Task: estimate the optB88-vdW result for a neutral rhodium-on-iridium antisite (site 1 of 2) in Ir6MoRh (space group P-6m2, no. 187) (24 atoms per supercell, pure elements as reference) (remark: doubtful: it includes the strain energy of another functional's geometry).
Answer: formation enthalpy -0.1 eV

Task: estimate the PBEsol result for the (001) facet of GeVZr (space group I4/mmm, no. 139) (14.4 Å thick).
Answer: E_vac − E_F 3.1 eV

Q: What does r2SCAN give for iodine at the bromine position in BrCl5Cs2Os (space group I4mm, no. 107) (1/4 substitution)?
A: The lattice parameter a is 7.442 Å, the lattice parameter c is 10.36 Å, the average distance from the impurity site to its closest neighbour is 2.673 Å and the volumetric strain based on volume per atom is 1.927 %.

Q: What does HSE06 give for a slab model of the (100) surface of PdSc2Si2 (~13 Å thick, indexed on the ordered crystal's axes)?
A: The electronic density of states near the Fermi level (within about 0.2 eV) is 0.466 states/eV per atom.

Q: What does HSE06 give for FeSi-type RuSi?
A: The calculated width of the largest electronic gap close to E_F is 0.779 eV and the calculated electronic gap between occupied and empty levels is 0.779 eV.
In the lab, it shows a band gap of 0.26 eV (electrical transport).

Task: estimate the mBEEF result for cobalt at the nickel position in δ-Al3Ni2 (space group P-3m1, no. 164) (1/18 substitution).
Answer: electronic density of states near the Fermi level (within about 0.4 eV) 0.288 states/eV per atom

Task: estimate the r2SCAN result for P substituting for N (site 3 of 3) in Ti2Nb2CN3 (space group P4mm) (1 in 12).
Answer: substitutional energy 3.7 eV

Task: estimate the PBEsol result for antimony at the germanium position in Cr3Ge (space group Pm-3n, no. 223) (1/8 substitution).
Answer: substitutional energy 1.5 eV

Q: What does PET-OMat-S (machine-learned potential) give for Ge2Ni2Sr (space group I4/mmm, no. 139)?
A: The formation energy per atom is -0.5 eV/atom.

Task: estimate the HSE06 result for Hf5InRu4 (space group P4/mmm, no. 123).
Answer: calculated bandgap 0.0 eV

Task: estimate the HSE06 result for AuGe2Zr (space group P4/nmm, no. 129).
Answer: calculated bandgap 0.0 eV

Q: What does PBEsol give for Pb6S5 (space group C2/m)?
A: The mean atomic volume is 27 Å³ per atom.

Q: What does PBEsol give for CdMg2O4Zn (space group P3m1, no. 156)?
A: The softest optical mode frequency at q = 0 (negative if unstable) is 49.15 cm^-1.

Q: What does LDA give for Ni substituting for Co (next to 7 Si and 1 V) in VCo2Si3 (space group R3m) (1 in 8)?
A: The electronic density of states near the Fermi level (within about 0.4 eV) is 0.408 states/eV per atom.

Task: estimate the r2SCAN+SOC result for a neutral nitrogen-site vacancy in Ga3N2Sc7 (space group Cmmm, no. 65) (24-atom host supercell).
Answer: electronic density of states near the Fermi level (within about 0.4 eV) 0.605 states/eV per atom

Q: What does PBEsol+DMFT give for Mo2Nb3Si2V (space group Pmm2, no. 25)?
A: The largest local d moment surviving at long times in the paramagnet is 0.223 μ_B, the largest instantaneous d-shell magnetic moment is 1.866 μ_B and the quasiparticle mass renormalization is 1.148.